LDA gives a sheet of GeBiSbTe4 (+2% uniaxial strain in its plane, at right angles to a shortest lattice vector, other dimensions held) (remark: doubtful) an ionization potential of 5.58 eV.
PBE predicts that Fe4P (Pm-3m) has a net moment of 1.90 μB per atom.
PBEsol predicts that MoCr3 (Cmmm) has a longest distance from Cr to its first shell of neighbours of 2.991 Å.
PBE predicts that rock-salt CaS (Fm-3m) (+1.5% biaxial strain in the (001) plane, other dimensions held) (remark: without LO-TO splitting) has a top optical phonon of 218 cm⁻¹. In the lab, unstrained CaS (Fm-3m) shows a highest zone-centre phonon of 232 cm⁻¹ (infrared spectroscopy).
PBE+D3(BJ) predicts that WSSe (P-3m1) (uniaxial [11-20] strain of -1.5%) has a volume of 18.4 Å³ per atom.
r2SCAN predicts that Si5Ge3 (P-43m) (-2.25% uniaxial strain along [110]) has an energy relative to the unstrained cell of 5.570 meV/atom and a uniaxial stress, positive in tension of -3.812 GPa.
PBEsol predicts that TaNbCN (R3m) has a volume of 10.8 Å³ per atom.
LAK gives ordered BaZr0.5Ti0.5O3 (Pmm2) (uniaxial [001] strain of +0.75%) (remark: doubtful) a hole mass (harmonic mean over directions) of 1.384 m_e.